{"compound": "antifluorite lithia", "method": "BEEF-vdW", "lattice parameter a [angstrom]": 4.650, "experimental value": "a = 4.61 Å (fluorite)"}
{"compound": "cubic ScNi", "space_group": "Pm3̄m", "method": "rVV10", "lattice parameter a [angstrom]": 3.173, "experimental value": "a = 3.171 Å (CsCl type)"}
{"compound": "tetragonal thallium selenoiodide (Tl₆SeI₄)", "space_group": "P4/mnc", "method": "RPBE", "remark": "it relaxed far from the starting structure", "lattice parameter a [angstrom]": 10.304, "unit-cell parameter c [angstrom]": 10.461, "experimental value": "a = 9.18, c = 9.68 Å"}
{"compound": "hexagonal Mn₃Sn", "space_group": "P6₃/mmc", "method": "AM05", "lattice parameter a [angstrom]": 5.350, "unit-cell parameter c [angstrom]": 4.265, "experimental value": "a = 5.67, c = 4.53 Å (diffraction)"}
{"compound": "bcc sodium", "method": "r2SCAN+D4", "lattice parameter a [angstrom]": 4.220, "experimental value": "a = 4.291 Å (bcc)"}
{"compound": "orthorhombic Pb₃Bi₂S₆", "space_group": "Cmcm", "method": "PBEsol", "lattice parameter a [angstrom]": 4.060, "lattice constant b [angstrom]": 13.353, "unit-cell parameter c [angstrom]": 20.535, "experimental value": "a = 4.09, b = 13.58, c = 20.51 Å (diffraction, on the paper's own axes)"}
{"compound": "cubic GdIn₃", "space_group": "Pm3̄m", "method": "AM05", "lattice parameter a [angstrom]": 4.589, "experimental value": "a = 4.606 Å (powder, 297 K, X-ray diffraction)"}
{"compound": "post-perovskite calcium iridate", "method": "HSE06+D3", "lattice parameter a [angstrom]": 3.141, "lattice constant b [angstrom]": 9.718, "unit-cell parameter c [angstrom]": 7.181, "experimental value": "a = 3.136, b = 9.882, c = 7.299 Å (205 K, diffraction, on the paper's own axes)"}
{"compound": "tetragonal thallium indium ditelluride", "method": "vdW-DF-cx", "lattice parameter a [angstrom]": 8.410, "unit-cell parameter c [angstrom]": 7.172, "experimental value": "a = 8.494 Å"}
{"compound": "orthorhombic RbSb", "space_group": "P2₁2₁2₁", "method": "PBEsol", "lattice parameter a [angstrom]": 7.199, "lattice constant b [angstrom]": 7.298, "unit-cell parameter c [angstrom]": 12.740, "experimental value": "a = 7.197, b = 7.315, c = 12.815 Å (diffraction, on the paper's own axes)"}
{"compound": "monoclinic BGSe (BaGa₄Se₇)", "space_group": "Pc", "method": "r2SCAN", "lattice parameter a [angstrom]": 7.688, "lattice constant b [angstrom]": 6.584, "unit-cell parameter c [angstrom]": 14.867, "lattice angle β [°]": 120.92, "experimental value": "a = 7.625, b = 6.511, c = 14.702 Å (X-ray diffraction, on the paper's own axes)"}
{"compound": "AlBr3", "space_group": "P21/c", "method": "PBE", "remark": "it relaxed far from the starting structure", "lattice parameter a [angstrom]": 7.775, "lattice constant b [angstrom]": 10.193, "unit-cell parameter c [angstrom]": 9.636, "lattice angle β [°]": 96.54}